Simulation summary

PBEsol+DMFT at 600 K, paramagnetic gives Ba1 O3 Tc1 in Pm-3m (double counting: following, kelvin: 600) a charge gap of the paramagnetic DMFT solution of 0.9 eV, a max. long-lived local moment mz (DMFT, PM phase) of 2.5 Bohr magnetons and a largest equal-time local moment along one axis in DMFT of 2.77 Bohr magnetons.
r2SCAN+U predicts that F5 Mn1 V1 in C2/c has a volume of 13.1 Å3/atom.
hybrid DFT (HSE06) gives Hf2N2S in P63/mmc a calculated minimum direct band gap of 2.94 eV.
DFT (PBE) gives Cs2 F6 Fe1 in I4/mmm an E_f of -2.48 eV per atom.
r2SCAN+U predicts that Mn1 O4 Ru1 in I4_1md has a calculated bandgap of 0.00 eV.
rev-vdW-DF2 predicts that thorium triselenide in P2_1/m has a calculated bandgap of 1.03 eV.
r2SCAN+rVV10 predicts that Nb2O5 in C2/m (remark: with a line 98% as strong at 321 cm⁻¹) has a frequency of the most intense Raman mode above 50 cm⁻¹ of 795 1/cm.
DFT (r2SCAN) gives Ba1 Fe1 H8 in I-4m2 (non-spin-polarized) a D_calc of 3.60 g/cm^3 and a cohesive energy (E_coh) of 2.77 eV per atom.
r2SCAN+rVV10 gives Ca3Y4Te9 in R-3m a volume of 33.6 Å3/atom.
DFT (r2SCAN) gives YCu3Co4O12 in Im-3 a shear modulus of elasticity of 134 GPa and an E-modulus of 343 GPa.
DFT (PBE) predicts that cadmium telluride in Fddd has an E_f of -0.32 eV per atom. Experimentally, CdTe (F-43m) has a formation enthalpy of -92 kJ/mol (298 K).
DFT (r2SCAN) gives Hf3 In4 O12 in R3 a volume of 12.2 Å3/atom.
DFT (r2SCAN) predicts that Ba2ScSbO6 in Fm-3m has a D_calc of 6.42 g/cm^3, an energy relative to competing phases of -139 meV per atom and a cohesive energy (E_coh) of 5.72 eV per atom. In the lab, Ba2ScSbO6 (tetragonal) shows a density of 6.54 g/cm³.
hybrid DFT (HSE06) predicts that Ge2 Mn1 Na1 O6 in C2/c has a calculated bandgap of 2.77 eV.
r2SCAN+U predicts that Cl4 Mn1 Rb1 in Cm has a maximum local magnetic moment of 3.78 Bohr magnetons, a magnetisation μ0M of 0.26 T and an energy change from FM to the most stable non-FM ordering of 1.6 meV per magnetic atom.
DFT (r2SCAN) gives C2 N2 Ta3 U1 in P6_3/mmc a D_calc of 14.69 g/cm^3, a cohesive energy (E_coh) of 7.80 eV per atom and an electronic DOS g(EF) of 0.328 per eV per atom.
DFT (r2SCAN) gives Ag2 Cu2 O3 in I4_1/amd a maximum local magnetic moment of 0.58 Bohr magnetons, a magnetisation μ0M of 0.00 T and an energy change from FM to the most stable non-FM ordering of -43 meV per magnetic atom.
DFT (r2SCAN) gives Na3Cu2OsO6 in C2/m a D_calc of 6.20 g/cm^3, an energy relative to competing phases of 37 meV per atom and a cohesive energy (E_coh) of 4.30 eV per atom.
DFT (r2SCAN) gives rock-salt nickel(II) oxide a volume of 9.0 Å3/atom. Experimentally, NiO (Fm-3m) has a volume of 9.12 Å³/atom (diffraction).
DFT (r2SCAN) gives Cd1 I1 N1 Zn1 in Pnma an E_f of -0.26 eV per atom.
r2SCAN+rVV10 gives zinc-blende manganese(II) selenide an E_f of -0.91 eV per atom. In the lab, MnSe (Fm-3m) shows a formation enthalpy of -160 kJ/mol (powder, vapour decomposition).
DFT (r2SCAN) gives delafossite AgYbO2 (remark: the magnetic order is undecided) a maximum local magnetic moment of 0.90 Bohr magnetons, a magnetisation μ0M of 0.00 T and an energy change from FM to the most stable non-FM ordering of 0.0 meV per magnetic atom.
hybrid DFT (HSE06) gives BaSiF6 in R-3m a volume of 13.3 Å3/atom. As measured, it has a volume of 13.08 Å³/atom (diffraction).
r2SCAN+U gives Li3Ni2Sc3O8 in F222 a magnetic moment of 0.00 μB/atom.
r2SCAN+U gives Ag1 F6 Fe1 Ni1 in P4_2nm a spin polarisation of the current along its most favourable direction of 0.0 %, a maximal altermagnetic spin-splitting energy of 0.00 eV, an average altermagnetic spin splitting of 0.000 eV and an energy by which the lowest altermagnetic ordering is favored over its best non-AM competitor of -5.5 meV per magnetic atom.
DFT (r2SCAN) predicts that divanadium hydride in P4_2/nnm has a magnetic moment of 0.00 μB/atom.
optB86b-vdW gives Bi1 F1 O2 Pb1 in P4/nmm a D_calc of 9.55 g/cm^3.
r2SCAN+U predicts that Fe1 Nd1 O5 Sr2 in Ima2 (remark: 4f moments left out) has a maximum local magnetic moment of 3.66 Bohr magnetons, a magnetisation μ0M of 0.00 T and an energy change from FM to the most stable non-FM ordering of -8 meV per magnetic atom.
r2SCAN+U+rVV10 predicts that CaMnInO4 in C2 has a volume of 11.7 Å3/atom.
DFT (r2SCAN) gives Hg1 K2 Se2 in Ibam a volume of 32.8 Å3/atom.
r2SCAN+U gives tavorite-type basic iron sulfate a maximum local magnetic moment of 4.03 Bohr magnetons, a magnetisation μ0M of 0.00 T and an energy change from FM to the most stable non-FM ordering of -78.6 meV per magnetic atom. In the lab, Fe(SO4)(OH) (Pnma) shows an ordered moment of 4.55 μB (for Fe, 4.2 K, neutron powder diffraction).
r2SCAN+rVV10 predicts that O7 Re2 Sr3 in I4/mmm has a maximum local magnetic moment of 1.13 Bohr magnetons, a magnetisation μ0M of 0.00 T and an energy change from FM to the most stable non-FM ordering of -420 meV per magnetic atom.